An O_N center in AlN (with 4.17% oxygen) was studied in PBE+D4, where its calculated largest energy gap near the Fermi level equals 3.882 eV and its calculated gap between the highest occupied and lowest unoccupied levels equals 0.000 eV. Measurements on undoped AlN (2H, P63mc) find a band gap of 6.2 eV (300 K). A Bi_Sn center (site 2 of 2) in C2GeSi2Sn (space group P3m1, no. 156) (with 16.7% bismuth) was studied in r2SCAN+SOC, where its average DOS within approximately ±0.4 eV of the Fermi level equals 0.108 states/eV per atom. The (010) surface of β-AuSe (space group C2/m) (5.6 Å film) was studied in PBEsol, where its E_vac − E_F equals 4.82 eV. Within PBEsol, a H_i^{0} center in Hg3SeTe2 (space group P3m1, no. 156) (24-atom supercell) is found to have a largest host-atom relaxation distance of 0.677 Å. AuSe2Tl (100) (space group I-4m2, no. 119) (3.7 Å thick layer) was studied in r²SCAN, where its γ_surf equals 0.22 J m⁻². Within rev-vdW-DF2, a sheet of CrPS4 (space group C2/m) (2 layers) is found to have an average nearest-neighbor distance ⟨d_NN⟩ of 2.115 Å, a distance between the outermost atomic planes of 9.777 Å and an average interlayer spacing of 6.114 Å. Within PBEsol, tetragonal LaNbO4 is found to have an E_f of -3.26 eV per atom. Within r²SCAN, GaInN4Sc2 (010) (space group P21/m, no. 11) (7.9 Å thick layer) is found to have a calculated E_g^dir of 0.998 eV. tetragonal Si2W was studied in PBE, where its mean atomic volume equals 13.7 Å3/atom. Experiment gives it a volume of 13.48 Å³/atom (diffraction). Within GFN1-xTB (tight binding), As2B6N3P (space group P31m, no. 157) is found to have a bulk elastic modulus of 218 GPa. Within r²SCAN, a S_N center (site 2 of 3) in CHf3N2 (space group P2/m, no. 10) (1/8 substitution) is found to have an energy of substitution of 2.84 eV. A sheet of PtSSe (space group P-3m1) (4 layers) was studied in PBE, where its E_vac − E_CBM equals 4.48 eV. Within HSE06@PBE, MgSSeZn (11-20) (space group P3m1, no. 156) (4.0 Å thick layer) is found to have a calculated E_g^dir of 4.050 eV. Within SevenNet-l3i5 (machine-learned potential), a Vac_Hf^{0} center in CHfNNb (space group P4/mmm, no. 123) (biaxially strained by +1.5% in the (001) plane (ordered-cell indices), supercell of 32 atoms, chemical potentials of the pure elements) is found to have a formation enthalpy of 4.16 eV. AgIn4Ni (100) (space group I422, no. 97) (10.2 Å thick layer) was studied in PBE, where its E_vac − E_F equals 3.83 eV. CuLiNa2Se2 (space group P-6m2, no. 187) was studied in PBE+D3(BJ), where its calculated largest energy gap near the Fermi level equals 0.357 eV and its calculated gap between the highest occupied and lowest unoccupied levels equals 0.357 eV. The (100) surface of ScSnSe2I (space group I-4m2) (9.0 Å film) was studied in PBE, where its E_vac − E_CBM equals 4.26 eV. Within r²SCAN, a Nb_Ti center in LaSi2Ti (space group Pmc21, no. 26) (with 25% niobium) is found to have an average DOS within approximately ±0.4 eV of the Fermi level of 0.662 states/eV per atom. The (100) surface of In3P2Sb (space group I-4m2) (6.5 Å film) was studied in PW91, where its ionization energy equals 4.70 eV. Within RPBE, a Se_Cl center in BrClH2Sr2 (space group P4mm, no. 99) (1/4 substitution) is found to have a total spin magnetic moment of the cell of 0.999 μB and a maximum site-projected spin moment of 0.367 μB. TiMoCu2 (space group Pmn21) was studied in PBE, where its E_f equals 0.15 eV per atom. An As_S center (site 1 of 2) in 4H-S2Sn (with 6.25% arsenic) was studied in PBE0, where its calculated largest energy gap near the Fermi level equals 0.519 eV, its calculated gap between the highest occupied and lowest unoccupied levels equals 0.000 eV, its total spin magnetic moment of the cell equals 1 μB and its maximum site-projected spin moment equals 0.284 μB. In experiments on undoped S2Sn (4-layer polytype, P63mc), the band gap is 2.22 eV (optical absorption). Within PBEsol, an O_i^{0} center in CSi3 (space group P3m1, no. 156) (36-atom supercell) is found to have a largest host-atom relaxation distance of 0.539 Å. Within LDA, NiPtSi2 (010) (space group Pmc21, no. 26) (22.9 Å thick layer) is found to have an average DOS within approximately ±0.2 eV of the Fermi level of 0.367 states/eV per atom.